Relaxed structures from a DFT study of interstitial Ag in LaAlO3 (R-3c)

They can include metastable forms and reference structures, such as a clean host or a free molecule. Learned potentials proposed many of the starting structures, and made any amorphous part.

A periodic cell (AgAl16La16O48, charge +1), relaxed in r2SCAN with forces of up to 0.26 eV/Å left:
81
Lattice="-5.3688 3.0997 8.7405 -5.3688 -3.0997 -8.7405 0 -6.1993 8.7405" pbc="T T T"
La -5.386 -3.115 -5.456
O -5.381 -4.6 -3.363
O -4.098 -2.2 -3.318
O -6.827 -2.398 -3.208
Al -5.401 -3.118 -2.234
La -2.262 -1.288 -1.447
O -3.943 -4.04 -1.322
O -5.586 -1.488 -1.194
La -5.358 -6.182 -1.103
La -8.049 -1.559 -1.111
O -6.619 -3.991 -1.012
Ag -4.036 -2.319 0.012
O -5.364 -7.699 1.013
O -1.448 -0.671 0.993
O -4.178 -5.291 1.055
O -8.109 -3.076 1.058
O -6.816 -0.694 1.056
O -6.901 -5.498 1.24
O -2.471 -3.175 1.176
O -9.515 -0.8 1.19
O -4.117 -0.588 1.307
La -5.819 -3.385 1.421
Al -5.382 -6.267 2.199
Al -8.119 -1.516 2.195
Al -2.659 -1.535 2.221
O -3.932 -6.933 3.161
La -2.698 -4.639 3.238
O -1.242 -2.26 3.194
O -6.606 -7.126 3.324
La -8.162 -4.691 3.346
O -3.974 -2.452 3.284
O -9.333 -2.434 3.319
O -6.701 -2.285 3.262
O -2.678 -0.06 3.349
O -8.111 -0.033 3.312
La -5.38 -0.009 3.28
O -5.461 -4.716 3.367
Al -5.375 -3.105 4.426
Al -0.029 -3.076 4.363
Al -2.67 1.517 4.355
O -2.608 -6.141 5.349
O -8.029 -6.163 5.393
O -6.822 -3.759 5.441
O -1.457 -3.734 5.397
La -8.057 -1.549 5.439
O -5.325 -1.525 5.404
La -2.678 -1.546 5.436
O -4.106 0.878 5.396
La -5.377 -6.215 5.478
O -9.498 -3.914 5.545
O -4.132 -3.923 5.549
O -6.738 0.723 5.455
Al -2.687 -4.59 6.519
Al -5.317 -0.041 6.523
Al -8.043 -4.644 6.575
O -6.612 -5.353 7.546
O -1.179 -5.366 7.482
O -3.921 -0.757 7.525
La -5.395 -3.109 7.641
O -3.897 -5.566 7.656
O -9.271 -5.54 7.693
O -8.07 -3.171 7.726
O -2.711 -3.157 7.705
O -6.613 -0.87 7.664
O -5.334 1.518 7.659
Al -5.405 -6.15 8.726
Al -8.034 -1.602 8.73
Al -2.754 -1.59 8.707
Al -10.689 -6.168 8.751
O -5.375 -4.58 9.725
La -8.043 -4.653 9.814
La -2.71 -4.671 9.819
O -4.174 -2.214 9.759
La -5.389 0.003 9.831
O -6.834 -2.409 9.912
Al -5.395 -3.113 10.881
O -3.934 -3.845 11.906
O -6.611 -3.999 12.018
O -5.409 -1.595 12.061
Al -8.06 -4.65 13.028
La -5.279 -3.071 14.11

A periodic cell (AgAl16La16O48, charge +3), relaxed in r2SCAN with forces of up to 0.28 eV/Å left:
81
Lattice="-5.3688 3.0997 8.7405 -5.3688 -3.0997 -8.7405 0 -6.1993 8.7405" pbc="T T T"
La -5.351 -3.099 -5.447
Al -5.377 -6.179 -4.36
Al -8.031 -1.569 -4.363
O -5.324 -4.613 -3.31
O -4.083 -2.2 -3.29
O -6.799 -2.36 -3.17
Al -5.413 -3.126 -2.254
La -2.207 -1.252 -1.455
O -3.932 -3.883 -1.197
La -5.36 -6.203 -1.087
La -8.081 -1.554 -1.082
O -5.446 -1.55 -1.081
O -6.604 -3.979 -0.999
Ag -4.015 -2.322 0.006
O -5.345 -7.703 1.042
O -1.434 -0.669 1.014
O -4.148 -5.294 1.072
O -8.12 -3.082 1.086
O -2.592 -3.097 1.1
O -6.798 -0.698 1.066
O -6.868 -5.493 1.245
O -9.493 -0.794 1.204
O -4.11 -0.766 1.214
La -5.835 -3.397 1.476
Al -5.363 -6.267 2.219
Al -8.106 -1.512 2.214
Al -2.627 -1.52 2.271
O -3.927 -6.932 3.192
O -1.238 -2.285 3.185
O -6.6 -7.122 3.338
La -2.682 -4.657 3.298
O -9.324 -2.413 3.342
O -3.952 -2.45 3.31
O -6.693 -2.269 3.303
O -8.101 -0.022 3.323
La -5.384 0.005 3.318
O -2.713 -0.035 3.327
La -8.163 -4.689 3.38
O -5.446 -4.717 3.39
Al -5.36 -3.101 4.45
O -8.024 -6.161 5.421
O -2.594 -6.129 5.367
O -1.443 -3.721 5.416
La -8.02 -1.556 5.44
O -5.309 -1.528 5.435
O -4.083 0.865 5.417
La -5.36 -6.193 5.459
O -6.799 -3.763 5.467
La -2.692 -1.542 5.47
O -6.713 0.723 5.452
O -9.482 -3.918 5.556
O -4.115 -3.917 5.566
Al -2.676 -4.579 6.537
Al -5.302 -0.038 6.542
Al -8.033 -4.641 6.586
O -1.171 -5.354 7.51
O -6.599 -5.388 7.56
La -5.365 -3.088 7.648
O -3.918 -0.754 7.556
O -3.889 -5.555 7.685
O -9.253 -5.516 7.723
O -8.084 -3.129 7.708
O -2.696 -3.145 7.715
O -6.612 -0.847 7.691
O -5.286 1.534 7.669
Al -5.408 -6.11 8.745
Al -2.739 -1.586 8.724
Al -10.669 -6.161 8.773
Al -8 -1.635 8.753
La -8.043 -4.658 9.849
O -5.325 -4.617 9.79
La -2.682 -4.644 9.845
O -4.152 -2.232 9.777
La -5.322 0.002 9.839
O -6.807 -2.357 9.937
Al -5.375 -3.106 10.912
O -3.929 -3.83 11.946
O -6.612 -3.985 12.028
O -5.388 -1.586 12.078
Al -8.05 -4.647 13.047
La -5.246 -3.058 14.118

A periodic cell (AgAl16La16O48, charge -1), relaxed in r2SCAN with forces of up to 0.29 eV/Å left:
81
Lattice="-5.3688 3.0997 8.7405 -5.3688 -3.0997 -8.7405 0 -6.1993 8.7405" pbc="T T T"
La -5.215 -3.096 -5.539
Al -7.955 -1.63 -4.238
O -6.016 -1.966 -3.799
O -5.376 -4.568 -3.244
Ag -3.855 -2.581 -2.796
O -7.71 -2.796 -2.689
Al -6.025 -3.06 -2.266
La -5.268 -6.107 -1.081
O -5.626 -1.597 -1.133
O -6.621 -4.099 -0.964
La -8.139 -1.426 -0.966
O -3.986 -3.849 -0.901
La -2.45 -1.428 -0.87
Al -8.032 -4.655 0.013
Al -5.327 -0.017 -0.029
O -6.643 -5.501 1.028
La -5.318 -3.107 1.004
O -3.962 -0.854 1.028
O -5.146 -7.719 1.104
O -7.918 -3.097 1.14
O -2.436 -3.073 1.128
O -9.35 -0.815 1.064
O -6.641 -0.726 1.115
O -3.897 -5.371 1.17
O -1.266 -0.662 1.191
Al -5.306 -6.177 2.176
Al -7.959 -1.533 2.198
Al -2.617 -1.533 2.237
O -6.77 -6.903 3.104
O -5.409 -4.617 3.229
La -2.608 -4.649 3.241
O -3.967 -2.383 3.226
O -8.019 0.079 3.156
O -3.94 -6.853 3.316
La -7.975 -4.722 3.268
O -9.334 -2.299 3.284
O -1.293 -2.284 3.332
O -6.644 -2.25 3.338
O -2.736 -0.001 3.331
La -5.299 0.058 3.296
Al -5.296 -3.12 4.316
Al -10.68 -3.046 4.394
O -4.334 1.032 5.311
La -5.27 -6.116 5.435
O -2.382 -6.121 5.394
O -3.939 -3.968 5.37
O -9.296 -3.887 5.41
La -2.734 -1.778 5.406
La -7.827 -1.716 5.428
O -6.682 0.665 5.354
O -7.887 -6.227 5.511
O -6.608 -3.867 5.491
O -5.22 -1.593 5.479
O -1.239 -3.773 5.582
Al -5.348 0.034 6.53
Al -7.983 -4.661 6.562
Al -2.603 -4.673 6.572
O -3.983 -5.579 7.536
O -9.353 -5.432 7.611
O -8.054 -3.082 7.622
O -6.667 -0.801 7.59
O -6.667 -5.314 7.732
La -5.309 -3.088 7.678
O -2.843 -3.141 7.668
O -5.417 1.598 7.685
O -1.309 -5.337 7.761
O -4.06 -0.706 7.757
Al -7.966 -1.515 8.734
Al -10.671 -6.115 8.763
La -7.966 -4.602 9.828
O -5.163 -4.642 9.805
O -6.602 -2.362 9.756
La -2.62 -4.582 9.913
O -3.956 -2.241 9.899
La -5.277 -0.017 9.865
Al -5.28 -3.076 10.915
O -6.621 -3.886 11.909
O -3.956 -3.755 12.022
O -5.411 -1.505 12.019
Al -7.893 -4.572 13.027
La -5.293 -3.056 14.165

A periodic cell (AgAl16La16O48, atomic moments summing to 0.7 μB), relaxed in r2SCAN with forces of up to 0.13 eV/Å left:
81
Lattice="-5.3688 3.0997 8.7405 -5.3688 -3.0997 -8.7405 0 -6.1993 8.7405" pbc="T T T"
La -5.389 -3.119 -5.454
O -5.388 -4.605 -3.354
O -4.091 -2.215 -3.316
O -6.816 -2.404 -3.221
Al -5.402 -3.121 -2.231
La -2.249 -1.27 -1.455
O -3.953 -4.059 -1.323
O -5.596 -1.473 -1.215
La -5.359 -6.181 -1.105
La -8.056 -1.557 -1.111
O -6.636 -3.977 -1.015
Ag -4.045 -2.33 0.005
O -5.342 -7.719 1.037
O -1.434 -0.682 0.993
O -4.162 -5.316 1.061
O -8.152 -3.085 1.065
O -6.814 -0.708 1.056
O -6.876 -5.521 1.2
O -2.468 -3.185 1.19
O -9.507 -0.803 1.182
O -4.111 -0.584 1.302
La -5.84 -3.399 1.447
Al -5.377 -6.275 2.202
Al -8.124 -1.515 2.197
Al -2.664 -1.535 2.211
O -3.935 -6.938 3.171
La -2.689 -4.642 3.246
O -1.254 -2.253 3.201
O -6.611 -7.121 3.323
O -9.347 -2.407 3.323
O -3.978 -2.439 3.292
O -6.708 -2.26 3.292
O -2.68 -0.053 3.335
O -8.115 -0.02 3.298
La -5.382 -0.007 3.279
La -8.159 -4.689 3.352
O -5.449 -4.728 3.379
Al -5.375 -3.105 4.43
Al -0.03 -3.072 4.361
Al -2.669 1.516 4.356
O -2.613 -6.135 5.346
O -8.016 -6.182 5.423
O -1.452 -3.742 5.396
La -8.059 -1.554 5.437
O -5.318 -1.534 5.418
La -2.672 -1.54 5.435
O -6.734 0.708 5.436
O -4.095 0.856 5.392
La -5.379 -6.213 5.47
O -9.494 -3.901 5.548
O -4.128 -3.917 5.544
O -6.807 -3.766 5.455
Al -2.69 -4.586 6.516
Al -5.314 -0.041 6.52
Al -8.041 -4.642 6.576
O -1.194 -5.348 7.511
O -3.929 -0.754 7.531
O -6.616 -5.348 7.565
La -5.402 -3.101 7.646
O -5.3 1.529 7.647
O -9.274 -5.521 7.697
O -3.909 -5.541 7.656
O -8.065 -3.165 7.719
O -2.727 -3.141 7.677
O -6.624 -0.851 7.661
Al -5.401 -6.156 8.729
Al -8.038 -1.6 8.729
Al -2.759 -1.593 8.701
Al -10.681 -6.166 8.753
O -5.377 -4.592 9.738
La -8.041 -4.653 9.81
La -2.706 -4.673 9.822
O -4.168 -2.239 9.752
La -5.381 -0.004 9.829
O -6.826 -2.412 9.895
Al -5.396 -3.113 10.882
O -3.94 -3.857 11.905
O -6.625 -3.989 12.009
O -5.419 -1.574 12.034
Al -8.061 -4.651 13.029
La -5.266 -3.061 14.097

A periodic cell (AgAl16La16O48, charge +2, atomic moments summing to 0.9 μB), relaxed in r2SCAN with forces of up to 0.13 eV/Å left:
81
Lattice="-5.3688 3.0997 8.7405 -5.3688 -3.0997 -8.7405 0 -6.1993 8.7405" pbc="T T T"
La -5.363 -3.105 -5.443
Al -5.38 -6.174 -4.359
Al -8.028 -1.574 -4.364
O -5.342 -4.605 -3.326
O -4.083 -2.197 -3.294
O -6.806 -2.381 -3.184
Al -5.401 -3.12 -2.235
La -2.223 -1.263 -1.442
O -3.928 -3.961 -1.251
La -5.348 -6.185 -1.089
La -8.058 -1.556 -1.083
O -5.513 -1.513 -1.132
O -6.607 -3.984 -0.997
Ag -4.019 -2.324 0.009
O -5.343 -7.698 1.036
O -1.433 -0.664 1.013
O -4.154 -5.294 1.075
O -8.119 -3.08 1.087
O -2.525 -3.135 1.15
O -6.804 -0.691 1.071
O -6.868 -5.487 1.25
O -9.498 -0.798 1.207
O -4.112 -0.687 1.269
La -5.816 -3.385 1.458
Al -5.365 -6.266 2.22
Al -8.106 -1.512 2.215
Al -2.639 -1.527 2.252
O -3.921 -6.926 3.19
O -1.232 -2.266 3.2
O -6.598 -7.119 3.341
La -2.678 -4.644 3.275
O -3.955 -2.45 3.313
O -9.32 -2.422 3.342
O -6.688 -2.271 3.295
O -8.103 -0.025 3.329
La -5.374 0.002 3.305
O -2.696 -0.042 3.342
La -8.155 -4.687 3.374
O -5.45 -4.715 3.389
Al -5.361 -3.101 4.449
O -8.021 -6.16 5.419
O -2.589 -6.132 5.368
O -1.444 -3.726 5.415
O -5.307 -1.523 5.429
O -4.088 0.874 5.416
La -5.363 -6.202 5.482
O -6.805 -3.758 5.463
La -8.034 -1.552 5.453
La -2.678 -1.539 5.461
O -6.719 0.724 5.461
O -9.484 -3.917 5.559
O -4.119 -3.922 5.567
Al -2.675 -4.581 6.537
Al -5.302 -0.036 6.542
Al -8.03 -4.64 6.59
O -1.17 -5.36 7.506
O -6.596 -5.364 7.566
O -3.912 -0.75 7.552
O -3.884 -5.555 7.682
O -9.253 -5.525 7.719
O -8.073 -3.147 7.726
La -5.374 -3.096 7.657
O -2.697 -3.149 7.721
O -6.604 -0.856 7.687
O -5.289 1.533 7.67
Al -5.399 -6.13 8.746
Al -2.739 -1.586 8.726
Al -10.669 -6.162 8.771
Al -8.009 -1.617 8.752
La -8.032 -4.653 9.842
La -2.693 -4.662 9.846
O -5.334 -4.6 9.772
O -4.154 -2.222 9.781
La -5.348 0.007 9.841
O -6.811 -2.384 9.931
Al -5.378 -3.108 10.907
O -3.925 -3.83 11.94
O -6.604 -3.989 12.034
O -5.388 -1.587 12.079
Al -8.048 -4.646 13.048
La -5.253 -3.059 14.123

A periodic cell (AgAl40La40O120, charge +1), relaxed in r2SCAN:
201
Lattice="-2.6844 -4.6495 13.1107 8.0532 7.7492 8.7405 -13.4219 1.5498 4.3702" pbc="T T T"
O 1.423 2.406 3.214
La -5.368 0.007 3.298
La 0.012 0.006 3.298
O -1.251 2.183 3.289
O -2.746 -0.039 3.369
Al -8.052 1.549 4.376
Al -2.68 1.545 4.374
O -2.581 3.119 5.417
La -0.014 3.09 5.443
O 2.747 3.134 5.375
La -2.666 -1.539 5.475
O -6.81 0.665 5.507
O -1.424 0.691 5.528
O -9.487 0.915 5.453
O -4.122 0.916 5.452
O 1.249 0.914 5.451
La -5.369 3.097 5.464
Al 2.647 4.63 6.497
Al -10.734 0.003 6.568
Al -5.374 0.002 6.558
Al 0.006 0.004 6.567
O 4.105 3.729 7.458
O -9.304 -0.668 7.61
O -3.936 -0.664 7.609
La -8.053 1.548 7.647
La -2.699 1.543 7.639
O -6.614 3.982 7.604
O -1.268 3.956 7.59
O -6.623 -0.917 7.66
O -1.257 -0.918 7.656
O -10.844 1.527 7.693
O -5.496 1.53 7.674
O -0.113 1.52 7.689
O -9.301 3.731 7.66
O -3.936 3.73 7.658
O 1.414 3.755 7.697
Al -8.062 -1.546 8.741
Al -2.689 -1.533 8.737
Al -10.743 3.101 8.737
Al -5.371 3.097 8.735
Al -0.068 3.064 8.714
Ag 4.027 5.427 8.748
O -4.119 -2.151 9.818
O -13.284 0.016 9.829
La -10.73 0.017 9.84
O -7.942 0.03 9.797
La -5.383 0.021 9.825
O -2.558 0.013 9.809
La -0.011 -0.015 9.835
O -1.464 2.439 9.807
O -6.803 2.463 9.818
La -8.056 4.64 9.812
La -2.686 4.642 9.826
O -0.027 4.646 9.842
O -5.244 4.652 9.803
O 1.252 7.075 9.832
O 6.638 7.088 9.786
O -1.424 -2.42 9.863
O -4.13 2.212 9.871
O 1.207 2.225 9.923
O -9.486 2.259 9.898
O -1.436 6.891 9.874
O 3.948 7.128 10.027
La 2.254 4.374 10.188
Al -5.373 -3.029 10.899
Al -8.048 1.546 10.929
Al -2.703 1.536 10.915
Al -5.306 6.157 10.899
Al -0.064 6.238 10.952
Al 5.408 6.217 10.987
O -3.895 -3.779 11.93
O -10.879 -1.554 12.041
O -0.128 -1.566 12.043
La -13.393 -1.534 11.996
La -8.062 -1.531 12.019
La -2.675 -1.538 12.015
O -9.31 0.631 12.025
O -3.938 0.633 12.024
O 1.433 0.598 12.033
O -6.61 0.849 11.969
O -11.996 0.879 11.991
O -1.262 0.866 11.988
La -10.722 3.108 12.015
La -5.372 3.081 12.018
O -2.79 3.073 12.042
O -6.622 5.32 12.017
O 4.074 5.278 12.012
O -3.934 5.505 11.977
O -5.346 7.749 12.008
O -0.126 7.743 12.048
La -2.685 7.753 12.024
O -5.482 -1.579 12.055
O -8.121 3.022 12.085
La -0.141 3.046 12.13
O 2.511 3.034 12.116
O -1.288 5.311 12.054
O 1.354 5.506 12.054
Al -10.745 0.009 13.113
Al -5.364 -0.012 13.109
Al 0.003 -0.021 13.114
Al -8.014 4.583 13.114
Al -2.703 4.654 13.121
Al 2.683 4.652 13.186
O -7.992 -3.022 14.133
La -10.739 -3.083 14.201
La -5.385 -3.111 14.205
O -2.573 -3.074 14.163
O -4.111 -0.882 14.23
O -12.17 -0.636 14.197
O -6.797 -0.633 14.197
O -1.429 -0.635 14.194
La -8.046 1.529 14.203
La -2.715 1.53 14.224
La 2.683 1.535 14.201
O -10.627 1.576 14.167
O -5.228 1.551 14.18
O 0.126 1.567 14.171
O -6.784 3.707 14.22
O -1.433 3.76 14.236
O 3.946 3.773 14.236
O -9.505 4.016 14.218
O -4.115 4.004 14.192
O 1.253 4.022 14.239
La -5.346 6.2 14.217
O -2.577 6.215 14.195
La -0.02 6.203 14.224
O 2.813 6.221 14.188
O -9.498 -0.849 14.254
O -7.771 6.104 14.328
O -4.102 8.438 14.26
Al -2.692 -1.557 15.285
Al -13.406 -1.54 15.307
Al -8.06 -1.549 15.292
Al -10.735 3.025 15.323
Al -5.368 3.088 15.294
Al -0.004 3.099 15.319
O -6.622 -2.264 16.322
O -9.306 -2.466 16.402
O -14.645 -2.442 16.415
O -11.979 -2.215 16.351
La -10.726 -0.024 16.398
O -8.165 -0.035 16.425
La -5.375 -0.019 16.381
O -2.823 -0.019 16.393
La -0.019 -0.014 16.377
O -6.616 2.171 16.397
O -1.259 2.178 16.393
O -9.303 2.413 16.358
O -3.938 2.44 16.361
O 1.422 2.425 16.354
La -8.043 4.647 16.382
O -5.507 4.639 16.399
La -2.689 4.649 16.402
O -0.145 4.633 16.422
O 5.24 4.628 16.42
La 2.683 4.661 16.39
O -3.935 6.837 16.41
O -6.605 7.112 16.402
Al 2.684 1.544 17.404
Al -16.042 -3.069 17.507
Al -8.046 1.541 17.48
Al -2.69 1.543 17.474
Al -5.365 6.202 17.488
O -10.612 -1.533 18.548
O -7.911 3.113 18.54
O 2.856 3.162 18.475
La -13.409 -1.545 18.587
O -1.449 0.633 18.561
O -12.172 0.66 18.614
O -6.805 0.665 18.612
O -9.486 0.914 18.561
O -4.12 0.908 18.552
O 1.293 0.919 18.577
La -5.368 3.095 18.561
O -2.549 3.106 18.563
La -0.012 3.099 18.581
O -4.117 5.306 18.601
O 1.248 5.332 18.603
O -6.795 5.567 18.57
O -1.439 5.575 18.565
Al -8.051 4.647 19.643
Al -10.734 -0.005 19.664
Al -5.374 -0.007 19.653
Al -2.687 4.657 19.667
La 3.11 1.818 20.401
O -0.28 1.639 20.636
La -8.034 1.543 20.738
La -2.708 1.545 20.743
O -9.308 3.725 20.722
O 1.449 3.729 20.743
O -6.623 3.985 20.726
O -1.272 4.035 20.74
O -10.869 1.525 20.773
O -5.477 1.53 20.768
O -3.94 3.742 20.77
Al -5.352 3.092 21.841
Al -0.041 3.164 21.848
La -7.914 4.699 22.835
O -9.409 2.239 22.906
O -6.767 2.435 22.908
O -5.266 4.673 22.919

A periodic cell (AgAl40La40O120, charge +3), relaxed in r2SCAN:
201
Lattice="-2.6844 -4.6495 13.1107 8.0532 7.7492 8.7405 -13.4219 1.5498 4.3702" pbc="T T T"
O 1.431 2.419 3.244
La -5.408 0.006 3.331
O -2.806 -0.017 3.308
La 0.03 0.014 3.295
O -1.254 2.184 3.281
Al -8.056 1.55 4.378
Al -2.693 1.552 4.364
O -4.125 0.912 5.443
O -2.572 3.116 5.425
La -0.033 3.084 5.442
O 2.803 3.116 5.43
La -2.681 -1.543 5.495
O -6.8 0.659 5.487
O -1.435 0.68 5.494
O -9.483 0.907 5.456
O 1.25 0.914 5.457
La -5.37 3.103 5.462
Al 2.632 4.609 6.469
Al -10.736 0.005 6.567
Al -5.378 0.004 6.558
Al -0.009 -0.003 6.551
O -1.266 -0.915 7.644
O -9.316 -0.674 7.617
O -3.942 -0.663 7.607
La -8.057 1.546 7.646
La -2.707 1.544 7.636
O 4.099 3.867 7.554
O -6.626 3.99 7.622
O -1.269 3.957 7.595
O -6.633 -0.909 7.656
O -10.854 1.532 7.683
O -5.497 1.537 7.664
O -0.12 1.515 7.674
O -9.301 3.736 7.665
O -3.944 3.742 7.653
O 1.418 3.747 7.694
O 2.561 6.189 7.66
Al -8.062 -1.543 8.742
Al -2.691 -1.53 8.736
Al -10.733 3.097 8.744
Al -5.37 3.098 8.731
Al -0.075 3.054 8.71
Ag 4.026 5.424 8.738
O -4.115 -2.149 9.818
O -13.312 0.022 9.795
La -10.737 0.003 9.828
O -7.941 0.021 9.809
La -5.383 0.026 9.821
O -2.563 0.013 9.809
La -0.019 -0.025 9.836
O -1.463 2.432 9.806
O -6.805 2.462 9.817
La -8.017 4.642 9.777
La -2.69 4.636 9.829
O -0.036 4.644 9.841
O -5.253 4.651 9.808
O 1.262 7.071 9.831
O 6.632 7.1 9.785
O -1.416 -2.411 9.858
O -9.49 2.233 9.882
O -4.129 2.219 9.867
O 1.204 2.208 9.912
O -1.429 6.893 9.868
O 3.95 6.98 9.925
La 2.211 4.342 10.218
Al -5.371 -3.014 10.897
Al -2.704 1.536 10.912
Al -8.06 1.552 10.921
Al -5.303 6.159 10.894
Al -0.07 6.238 10.955
Al 5.417 6.238 11.01
O -3.892 -3.76 11.936
O -10.85 -1.578 12.05
O -0.125 -1.564 12.041
La -13.388 -1.533 11.988
La -8.061 -1.514 12.004
La -2.669 -1.525 12.013
O -9.317 0.642 12.029
O -3.952 0.648 12.022
O 1.427 0.598 12.032
O -12.003 0.859 11.981
O -6.634 0.875 11.981
O -1.273 0.86 11.992
La -10.763 3.064 12.021
O -8.17 3.072 12.044
La -5.35 3.081 12.008
O -2.789 3.076 12.043
O -6.634 5.327 12.02
O 4.074 5.276 12.004
O -3.944 5.504 11.981
O -0.119 7.746 12.041
O -5.336 7.754 12.008
La -2.682 7.76 12.021
O -5.486 -1.562 12.05
La -0.158 3.036 12.137
O 2.506 3.028 12.12
O -1.293 5.316 12.057
O 1.349 5.508 12.06
Al -10.738 -0.009 13.113
Al -5.372 0.007 13.106
Al 0.003 -0.021 13.113
Al -8.01 4.549 13.106
Al -2.705 4.656 13.121
Al 2.678 4.652 13.192
La -10.759 -3.084 14.211
O -7.94 -3.073 14.175
La -5.348 -3.066 14.198
O -2.569 -3.066 14.175
O -9.476 -0.876 14.239
O -4.108 -0.861 14.239
O -12.158 -0.65 14.197
O -6.794 -0.642 14.19
O -1.423 -0.636 14.205
La -8.05 1.512 14.215
La -2.723 1.532 14.231
La 2.68 1.532 14.204
O -10.624 1.561 14.17
O -5.261 1.577 14.169
O 0.12 1.566 14.175
O -6.802 3.791 14.248
O -1.436 3.765 14.241
O 3.945 3.774 14.231
O -9.508 4.016 14.212
O -4.123 4.01 14.19
O 1.249 4.021 14.241
O -7.933 6.208 14.189
La -5.31 6.209 14.197
O -2.6 6.218 14.192
La -0.029 6.2 14.227
O 2.812 6.221 14.186
O -4.104 8.44 14.254
Al -8.05 -1.553 15.298
Al -13.406 -1.537 15.308
Al -2.679 -1.548 15.298
Al -10.739 3.013 15.323
Al -5.373 3.101 15.297
Al -0.004 3.1 15.318
O -6.62 -2.233 16.338
O -6.627 7.057 16.333
O -9.305 -2.463 16.402
O -14.647 -2.433 16.414
O -11.98 -2.219 16.352
La -10.726 -0.026 16.399
O -8.169 -0.022 16.411
La -5.374 -0.003 16.39
O -2.799 -0.022 16.424
La -0.008 -0.007 16.354
O -6.629 2.184 16.384
O -1.255 2.177 16.4
O -9.311 2.414 16.36
O -3.942 2.425 16.352
O 1.42 2.424 16.359
La -8.061 4.627 16.418
O -5.496 4.631 16.412
O -0.141 4.626 16.434
O 5.245 4.632 16.415
La -2.692 4.65 16.403
La 2.686 4.666 16.388
O -3.95 6.842 16.398
Al 2.687 1.546 17.398
Al -16.035 -3.056 17.51
Al -8.048 1.542 17.478
Al -2.686 1.552 17.482
Al -5.371 6.196 17.477
O -7.916 3.122 18.527
O -2.561 3.117 18.548
La 0.003 3.12 18.543
O 2.859 3.17 18.471
La -13.404 -1.543 18.583
O -10.612 -1.538 18.555
O -12.168 0.663 18.613
O -6.795 0.673 18.602
O -1.43 0.691 18.626
O -9.476 0.908 18.564
O -4.107 0.906 18.562
O 1.292 0.922 18.586
La -5.364 3.098 18.558
O -4.116 5.323 18.608
O 1.254 5.333 18.6
O -6.802 5.571 18.559
O -1.428 5.565 18.575
Al -8.053 4.649 19.643
Al -10.732 -0.005 19.661
Al -5.375 -0.007 19.652
Al -2.684 4.647 19.662
La 3.151 1.855 20.373
La -8.028 1.548 20.734
O -9.306 3.727 20.719
O 1.451 3.731 20.747
O -6.62 3.982 20.719
O -1.255 3.957 20.711
O -10.868 1.527 20.774
O -5.456 1.53 20.768
La -2.748 1.539 20.761
O -3.934 3.739 20.77
Al -5.352 3.092 21.84
Al -0.047 3.198 21.853
La -7.898 4.713 22.823
O -9.406 2.241 22.901
O -6.764 2.432 22.903
O -5.269 4.672 22.918
